Simulation summary

When a (101)-oriented B2FeMn2 surface in P4/mbm (film thickness 5.1 Å) is calculated with BEEF-vdW, the net magnetic moment is 1.1 μB per atom.
When a (11-20)-oriented Cl6Cr2In surface in P-31m (film thickness 6.2 Å) is calculated with HSE06 hybrid DFT, the ionization potential is 6.4 eV.
When substitutional S on the O site (site 3 of 4) in Ge2LuO7Y in C2 (1 out of 21) is calculated with SG4, the calculated widest gap near the Fermi level is 3.595 eV and the calculated gap between filled and empty levels is 3.595 eV.
When a (110)-oriented film of GaHfSc2 (film thickness ~9 Å, plane indexed on the ordered lattice, Al replacing the outermost Ga atoms) is calculated with r2SCAN meta-GGA, the density of states within about 0.2 eV of the Fermi level is 1.176 states/eV per atom.
When Al3Rh2 in P-3m1 is calculated with HSE06 hybrid DFT, the density of states within about 0.4 eV of the Fermi level is 0.425 states/eV per atom.
When InGe3 in I4/mmm is calculated with r2SCAN-L, the density of states within about 0.4 eV of the Fermi level is 0.522 states/eV per atom.
We ran MS1 on a (10-11)-oriented F6Mg2Pb surface in P-31m (film thickness 10.3 Å) and found that its electron affinity is 2.4 eV.
We ran DFT (PBEsol) on the (010) surface of Sr2PdIn2 in C2/m (8.8 Å film) and found that its work function is 3.2 eV.
When Sc2HfPd3Ge3 in Amm2 is calculated with DFT (PBEsol), the density of states within about 0.4 eV of the Fermi level is 0.551 states/eV per atom.
We ran r2SCAN meta-GGA on Re substituting for Nb in LiNbO2 in P63/mmc (1 in 8) and found that its calculated widest gap near the Fermi level is 1.014 eV and its calculated gap between filled and empty levels is 0.315 eV.
We ran DFT (PBEsol) on the (11-20) surface of Pt3NiAl5 in P3m1 (4.1 Å film) and found that its work function is 4.7 eV.
When a neutral F vacancy in ScVF6 in Fm-3m (32-atom cell) is calculated with r2SCAN meta-GGA, the net spin moment of the cell is 9 μB and the largest spin moment on one atom is 1.960 μB.
When SrZn5 in P6/mmm is calculated with r2SCAN+SOC, the density of states within about 0.4 eV of the Fermi level is 0.359 states/eV per atom.
When Ga substituting for Al in Zr3RhCu2Al3 in P-62m (11.1% Ga) is calculated with r2SCAN meta-GGA, the lattice constant a is 6.559 Å, the lattice constant c is 4.047 Å, the mean distance from the doped site to its 12 nearest neighbours is 2.861 Å and the change in volume per atom is -0.186 %.
When Sc2C in P-3m1 is calculated with HSE06 hybrid DFT, the calculated band gap is 0.0 eV.
When substitutional Mn on the Pd site (10-fold site) in a sheet of Pd5Se2Sn (1 out of 20) is calculated with HISS (remark: doubtful), the net spin moment of the cell is 3 μB.
We ran DFT (PBEsol) on a (100)-oriented CoFeMnNi surface in I-4m2 (film thickness 6.9 Å) (remark: doubtful) and found that its mean distance to the nearest neighbour is 2.417 Å, its distance between the film's outermost nuclei is 5.606 Å and its shortest distance between two atoms is 2.399 Å.
When a (001) film of MgLa3Al (about 11 Å thick ({110} on the underlying tetragonal axes)) is calculated with DFT (PBEsol), the work function is 3.3 eV.
When Li2S4SnZn in Pc is calculated with HISS, the calculated widest gap near the Fermi level is 4.045 eV and the calculated gap between filled and empty levels is 4.045 eV. Measurements on Li2S4SnZn (Pc) find a band gap of 2.87 eV (powder, diffuse reflectance).
We ran r2SCAN meta-GGA on substitutional Ge on the Mo site in rocksaline MgMoN2 (25% Ge substitution) and found that its mean distance from the doped site to its 6 nearest neighbours is 2.024 Å and its change in volume per atom is -0.464 %.
When Br substituting for F (site 3 of 4) in Ba2WO3F4 in Cc (1 in 16) is calculated with r2SCAN+SOC (remark: doubtful: it includes the strain energy of another functional's geometry), the substitution energy is 3.0 eV.
When In3P2As in P63mc is calculated with r2SCAN meta-GGA, the lattice constant a is 4.214 Å and the lattice constant c is 20.78 Å.
We ran DFT (PBEsol) on a (10-10)-oriented InSbTe2 surface in R-3m (film thickness 7.7 Å) and found that its electron affinity is 4.1 eV.
We ran r2SCAN meta-GGA on a (10-10)-oriented NiPdSn surface in P-62m (film thickness 6.1 Å) and found that its surface energy is 1.4 J/m².